LDA run on Sb4Se3Te3 (space group Pmn21, no. 31), +0.5% isotropic strain within the (010) plane (remark: doubtful: the gap is so narrow that the bands may be inverted) finished: conduction-band effective mass = 0.11 m_e
GLLB-SC run on zinc-blende GaP (space group F-43m, no. 216) finished: calculated E_g = 2.54 eV; vs lab value: band gap = 2.26 eV (300 K)
r2SCAN+rVV10 run on GeBiSb3Te7 (space group P3m1, no. 156) finished: formation enthalpy = -0.14 eV/atom
PBEsol run on Ba2CaWO6 (space group I4/m, no. 87), under biaxial strain of +2.4% in the (110) plane, other dimensions fixed finished: lowest optical phonon frequency at Γ (imaginary shown as negative) = 25.33 cm-1, relative permittivity ε_r (electronic contribution, averaged over directions) = 4.529, polarization-averaged long-wavelength refractive index = 2.128
PBE run on GeSnSe4, ultrathin sheet finished: EA = 5.54 eV
PBE run on Ta2Nb2AsBi3 (space group C2, no. 5), -1% isotropic strain within the (001) plane finished: density of states within about 0.2 eV of the Fermi energy = 0.261 states/eV per atom
SevenNet-0 (machine-learned potential) run on ScAlO3 (space group R3m, no. 160) finished: bulk modulus = 189 GPa; vs lab value: ScAlO3 (GdFeO3-type perovskite, Pnma): bulk modulus = 218 GPa (isothermal, from high-pressure compression)
r2SCAN run on WMo3N4 (space group P63mc, no. 186), at a pressure of 5 GPa finished: change in cell volume = -1.354 %
GW (G0W0@PBE) run on α-GaN, +3% isotropic strain within the (11-20) plane finished: calculated E_g = 2.08 eV; vs lab value: unstrained GaN (hexagonal, P63mc): band gap = 3.4 eV
r2SCAN run on Lu3ZrSe4 (space group Pm-3m, no. 221) finished: cell volume per atom = 21.7 Å^3/atom
PBEsol run on Mo2CrN3 (space group Cmc21), +2.4% biaxial strain in the (001) plane finished: density of states within about 0.4 eV of the Fermi energy = 0.647 states/eV per atom, strain energy = 19.39 meV per atom, average in-plane stress (σ_xx + σ_yy)/2 (tensile > 0) = 13.40 GPa
PET-OMat-S (machine-learned potential) run on CoAuCuIn (space group F-43m, no. 216) (remark: without LO-TO splitting) finished: highest phonon wavenumber at q = 0 (without LO–TO splitting) = 183 cm-1
PBEsol run on Zr3Si3P8 (space group P-6, no. 174), at a pressure of 20 GPa finished: cell volume per atom = 14.6 Å^3/atom
PET-MAD-S 1.6 (machine-learned potential) run on ZrMoN2 (space group P-3m1, no. 164), +0.5% isotropic strain within the (11-20) plane finished: cell volume per atom = 11.3 Å^3/atom
PBE run on Nb2CGa MAX phase (space group P63/mmc, no. 194) finished: cell volume per atom = 14.7 Å^3/atom
PBEsol run on W2MoSi6 (space group C222), +4.5% uniaxial strain along [100], other dimensions held finished: nearest-neighbor distance averaged over all atoms = 2.569 Å, shortest Mo–neighbor distance in the first coordination shell = 2.589 Å, maximum distance from Mo to its first-shell neighbors = 2.723 Å